* hcp Pt in P63/mmc, (11-20) surface, 6.9 Å film: PW91 computed band-gap energy 0.0 eV; vs experimental value: bulk Pt (Fm-3m): band gap 0 eV (a metal, no gap)
* Ta3Ge2Si4 in C222, (001) surface, 6.7 Å film: PBE specific surface energy 2.4 J/m2
* Cd3SeTe2 in I-4m2, No. 119, (100) slab, 6.7 Å thick: HSE06 electron affinity 3.6 eV
* In3P2Sb in Imm2, No. 44, (100) slab, 8.6 Å thick: r²SCAN+D3(BJ) electron affinity 3.8 eV
* ordered In0.5Ga0.5Sb in P3m1, No. 156, (11-20) slab, 4.5 Å thick: PBEsol specific surface energy 0.4 J/m2
* KLi2PS4 in I-42m, (100) surface, 9.8 Å film: PBE IP 5.8 eV
* HfZrTi2N4 in R-3m, (11-20) surface, 7.8 Å film: PBEsol (remark: doubtful: it includes the strain energy of another functional's geometry) specific surface energy 2.9 J/m2
* Fe-Co compound Fe5Co3 in Im-3m, No. 229, substitutional manganese on the cobalt site, sublattice concentration 1/12: PBEsol (remark: doubtful) DOS near EF (about ±0.4 eV) 0.675 states/eV per atom
* L21 Co2FeSi, neutral cobalt vacancy, relative to the pure elements, supercell of 32 atoms: LDA (remark: doubtful: it includes the strain energy of another functional's geometry) energy of formation 1.2 eV
* InTe in R3m, sheet, 3 layers: PBE+D3(BJ) (remark: doubtful) IP 4.9 eV
* ordered Hf0.5Zr0.5O2 in Pmmn, No. 59, (010) slab, 8.9 Å thick: MACE-MPA-0 (machine-learned potential) specific surface energy 1.3 J/m2
* AsFe2I in P-6m2, No. 187, (11-20) slab, 5.6 Å thick: PBEsol E_vac − EF 5.0 eV
* K3SO2 in P3: rSCAN electron band mass 0.68 m₀
* KYF4 in R-3m, (11-20) surface, 6.0 Å film: PBE0 IP 10.2 eV
* B2 FeCo in Pm-3m, (110) surface, 4.0 Å film: LDA E_vac − EF 4.5 eV
* hcp Ag, (11-20) slab, 7.2 Å thick: PBEsol specific surface energy 1.2 J/m2; vs experimental value: Ag (Fm-3m): mean surface energy 1.14 J/m² (crystal-vapour)